| compound | space group | system | method | remark | result | expt. |
|---|---|---|---|---|---|---|
| Lu2Si2O7 | C2/m | +3% biaxial strain in the (001) plane | HSE06@PBE | - | theoretical band gap 6.2 eV | unstrained Lu2Si2O7 (C2/m): optical gap = 7.15 eV (10 K, exciton peak in synchrotron VUV luminescence excitation) |
| HfZrTi2Ge4Si4 | C222 | +1.5% uniaxial strain along [010] | optB88-vdW | - | density of states within about 0.4 eV of the Fermi level 0.379 states/eV per atom | - |
| CsCl-type MgPd | - | - | DFT-r2SCAN | doubtful | mean Fermi velocity 6.387 10⁵ m/s | - |
| V2Se8I | No. 97 | - | DFT-PBE | - | volume 27 Å³/atom | - |
| GaAl6NAs6 | No. 44 | - | PBE+D3 | - | mean electron effective mass 0.11 m_e | - |
| WCrO6 | - | sheet | DFT-PBEsol | - | mean distance to the nearest neighbour 1.709 Å; height between the outermost atoms 6.063 Å; lattice constant a 3.568 Å; lattice constant b 3.846 Å; mean distance from the Cr site to its 5 nearest neighbours 1.830 Å | - |
| GeZn3O4 | No. 156 | - | DFT-PBE | - | formation energy -1.2 eV/atom | - |
| c-boron nitride | - | - | DFT-PBEsol | - | formation energy -1.4 eV/atom | formation enthalpy = -266.9 kJ/mol (powder, 298.15 K, fluorine bomb calorimetry) |
| Tl3Br2I | No. 187 | +0.5% uniaxial strain along [0001] | HSE06@PBE | - | theoretical smallest direct gap 2.204 eV | - |
| ScLuO3 | P-3m1 | - | DFT-PBEsol | - | density 7.719 g/cm³; mean distance to the nearest neighbour 2.148 Å; lattice constant a 3.454 Å; lattice constant c 11.16 Å; mean distance from the Sc site to its 7 nearest neighbours 2.228 Å | - |
| Nb2CGe MAX phase | - | - | vdW-DF-cx | - | theoretical band gap 0.0 eV | band gap = 0 eV (a metal, no gap) |
| anatase hafnia | No. 141 | -2% biaxial strain in the (001) plane | PET-OMAD-S (machine-learned potential) | - | volume 14 Å³/atom | unstrained HfO2 (P21/c): volume = 11.53 Å³/atom (diffraction) |
| MgZnSi2N4 | No. 7 | at 5 GPa | DFT-PBEsol | - | volume 10 Å³/atom | - |
| CuGaSeTe | No. 24 | +3% biaxial strain in the (001) plane | revPBE | - | volume 27 Å³/atom | - |
| Co2NiCu | Cm | - | MACE-MPA-0 (machine-learned potential) | - | lowest optical phonon at the zone centre (negative if imaginary) 127.2 cm⁻¹ | - |
| GeCdZn2O4 | Pm | - | MACE-MPA-0 (machine-learned potential) | - | lowest optical phonon at the zone centre (negative if imaginary) 53.64 cm⁻¹ | - |